First-principles data

Zn₅CdS₅Se (space group Cm, #8), point defect As(S) (site 1 of 5), 1 out of 15; LDA (remark: doubtful: it includes the strain energy of another functional's geometry); substitutional energy: 2.64 eV
IrRuO₄ (space group Cmmm, #65), point defect Ru(Ir)⁰, vs. pure elements, 24 atoms/cell; PBEsol; defect formation enthalpy ΔHf: -0.71 eV
Cu₆Mg₆Ca (space group P6/mmm, #191), point defect V(Mg)⁰ (12-fold site), 39-site supercell; GAM; near-Fermi-level density of states (DOS, window half-width ≈ 0.4 eV): 0.401 states/eV per atom
Sn₂In₂Sr₃ (010) (space group Immm, #71), d_slab = 9.8 Å; PBEsol; near-Fermi-level density of states (DOS, window half-width ≈ 0.2 eV): 0.561 states/eV per atom
InAu₈ (space group C2/m, #12); PBEsol; avg. distance from Au to its 12 NNs: 2.908 Å
Ni₂PtTe₃Se₃ (space group R3, #146); SOGGA11 (remark: doubtful: it includes the strain energy of another functional's geometry); formation energy: -0.28 eV atom⁻¹
SnVO₂ (11-20) (space group R-3m, #166), d_slab = 6.1 Å; HSE06; net magnetic moment μ: 0.44 μB per atom
H6AsNO4 (space group I-42d), C substituting for N, 1 in 4; PBEsol (remark: doubtful: the cell's symmetry or starting geometry may have kept it from a lower structure); largest on-site spin moment: 0.187 μB
Ti₅Ge₃ (space group P6₃/mcm, #193), point defect Pb(Ge), 1 out of 12; r2SCAN+rVV10; substitutional energy: 2.10 eV
lanthanum aluminum germanide (LaAlGe) (space group P6₃/mmc, #194), point defect V(La)⁰ (site 2 of 2), vs. pure elements, 48 atoms/cell; r2SCAN+SOC; defect formation enthalpy ΔHf: 3.24 eV
Cs2IrCl4Br2 (space group I4/mmm), (100) surface, 14.8 Å film; PBEsol; near-Fermi-level density of states (DOS, window half-width ≈ 0.2 eV): 0.816 states/eV per atom; spin polarization near EF: -75.00 %; largest on-site spin moment: 0.571 μB
In₆Te₂Se₃S (space group P3m1, #156), point defect Sn(In) (site 6 of 6), 1 out of 18; HSE06+D3(BJ) (remark: doubtful: the k-mesh, or the interpolation on it, may be too coarse); theoretical maximum gap around the Fermi energy: 0.772 eV; total spin magnetic moment of the cell: 1 μB; largest on-site spin moment: 0.148 μB
Pd₃Cu₃Ag₄ (space group Cmmm, #65); EAM (force field) (remark: doubtful: the cell and its end members may not have kept one structure); alloy formation enthalpy from the I4/mmm parent compounds Ag₂Cu₃ and Ag₂Pd₃: -4.617 meV atom⁻¹
HfCaN₂ (space group R-3m, #166); SCAN+rVV10; theoretical bandgap energy: 0.84 eV
GaRhRuTa (100) (space group I-4m2, #119), d_slab = 10.3 Å; r²SCAN; near-Fermi-level density of states (DOS, window half-width ≈ 0.2 eV): 0.623 states/eV per atom
C₂N₂H₅Cl (space group Cmc2₁, #36), isolated sheet, 3-layer-thick film; HSE06+D3; out-of-plane distance between the outermost atoms: 13.21 Å; average interlayer distance d: 5.192 Å
ordered Rb₀.₅Li₀.₅Br (100) (space group Immm, #71), d_slab = 10.7 Å; HSE12s; theoretical smallest direct gap: 5.098 eV
CuAsSe (space group Pnma, #62); PET-OMAD-S (machine-learned potential); mean atomic volume: 21.1 A^3/atom [lab value: CuAsSe (Pbcn): volume 21.29 Å³/atom (diffraction)]
dizirconium silicide (Zr₂Si) (space group P-62m, #189), (10-10)-oriented surface, d_slab = 6.3 Å; PBEsol; near-Fermi-level density of states (DOS, window half-width ≈ 0.2 eV): 1.532 states/eV per atom
CdCu₂SiTe₄ (space group Aem2, #39); r²SCAN; near-Fermi-level density of states (DOS, window half-width ≈ 0.4 eV): 0.242 states/eV per atom
ZrV2O7 (space group Pa-3); HSE06; theoretical maximum gap around the Fermi energy: 4.050 eV; theoretical occupied-unoccupied gap: 4.050 eV [lab value: optical gap 2.05 eV (ceramic, 298 K, UV-vis absorption)]
SnZr₂Hf₂Se₁₀ (space group P-3m1, #164); HSE06+D3(BJ); theoretical maximum gap around the Fermi energy: 1.046 eV; theoretical occupied-unoccupied gap: 1.046 eV
CdAgKSe₂ (space group P-1, #2), point defect Bi(Se), 1 out of 12; PBEsol; total spin magnetic moment of the cell: 1 μB; largest on-site spin moment: 0.219 μB
Ge₃NO₄F₃ (space group R3, #146); HSE06; optical transition energy (median): 8.417 eV
IrTi, (010)-oriented film, film thickness ca. 8 Å, Miller indices {110} in the underlying tetragonal lattice, Pt substitution at the outermost Ir positions; LDA; near-Fermi-level density of states (DOS, window half-width ≈ 0.2 eV): 1.289 states/eV per atom
TiNi (001) (space group P2₁/m, #11), d_slab = 9.3 Å; r²SCAN; work function: 3.98 eV
Sc2MnTeO8 (space group Cmmm), neutral Sc vacancy, 24-atom cell; r²SCAN; total spin magnetic moment of the cell: 3.026 μB; largest on-site spin moment: 2.299 μB
Ba₂Ir₂BSn₂ (space group C2/m, #12), point defect Ni(Ir), 1 out of 8; HSE06; substitutional energy: 0.99 eV
Au₄Mg₆Ba (space group P-6m2, #187); r²SCAN; formation energy: -0.58 eV atom⁻¹
Sc6CoAg2 (space group Amm2), neutral Ag vacancy, 27-atom cell; HSE06; near-Fermi-level density of states (DOS, window half-width ≈ 0.4 eV): 0.998 states/eV per atom
Ba3Sr3Sn2PbGe3 (space group C2); optB86b-vdW; near-Fermi-level density of states (DOS, window half-width ≈ 0.4 eV): 0.443 states/eV per atom
ordered Sn₀.₇₅Ge₀.₂₅SeS (space group P1, #1); SevenNet-l3i5+D3(BJ) (machine-learned potential); mean atomic volume: 27.1 A^3/atom